DFT results

tungsten molybdenum sulfide W2MoS6, two-dimensional crystal, +2.4% uniaxial strain along the shortest lattice vector by PBE => ionization potential 5.79 eV
hexagonal iron platinum antimonide FePtSb (P-62m, No. 189), at a pressure of 4 GPa by vdW-DF => net moment 0.86 μB per atom
1T-PtS2, (0001) plane strained biaxially by -1.2% by GW (G₀W₀@LDA) => calculated band gap 1.01 eV [measured: unstrained PtS2 (P-3m1): band gap = 0.95 eV]
Sr4Fe4O11 (Cmmm), -3% uniaxial strain along [001], other dimensions held by PBEsol => density of states within about 0.4 eV of the Fermi level 0.391 states/eV per atom, spin polarisation near the Fermi level -31.04 %, largest spin moment on one atom 2.645 μB, energy relative to the unstrained cell 9.556 meV/atom, uniaxial stress, positive in tension -9.086 GPa [measured: unstrained Sr4Fe4O11 (Cmmm): ordered moment = 3.55 μB (for Fe, the largest, as the other Fe site stays paramagnetic)]
tetragonal intermetallic Re2HgGa (P4/mmm, No. 123) by optB88-vdW => calculated band gap 0.00 eV
LaLuAl2O6 (P-3m1) by MACE-MPA-0 (machine-learned potential) => energy of formation -3.33 eV per atom
hexagonal beryllium vanadium nitride BeVN2 (P63/mmc, No. 194) by PBEsol => net moment 0.14 μB per atom
Si2GeN4 (P21/m), +1.2% shear strain between [100] and [010] by HSE06@PBE => calculated smallest direct gap 5.131 eV